DFT results

crystal, symmetry, theory, V/N [A^3/atom], expt.
LiPd2Cd, P4/mmm, r2SCAN meta-GGA, 15.5, -
AlCuLu, "P-62m, hexagonal", r2SCAN meta-GGA, 17.9, -
GaNb3HfC3, "P3m1, trigonal", r2SCAN meta-GGA, 13.2, -
Ni2SbTe, P-6m2, r2SCAN meta-GGA, 17.7, -
PbN3Br, "Pnma, orthorhombic", r2SCAN+rVV10, 18.4, -
AsF3, P212121, r2SCAN+rVV10, 15.6, -
LuLa7, "Fm-3m, cubic", r2SCAN meta-GGA, 35.9, -
Be, "Pm-3n, cubic", r2SCAN meta-GGA, 8.1, Be (P63/mmc): volume 8.11 Å³/atom (diffraction)
BePbSiO4, "Cc, monoclinic", r2SCAN meta-GGA, 12.4, -
CrCsI3, "Pm-3m, cubic", r2SCAN+rVV10, 37.1, -
RbGeBr3, "R3c, rhombohedral", r2SCAN+rVV10, 33.5, RbGeBr3 (Pna21): volume 34.80 Å³/atom (diffraction)
Al2TcMoSi2, "P4mm, tetragonal", r2SCAN meta-GGA, 13.8, -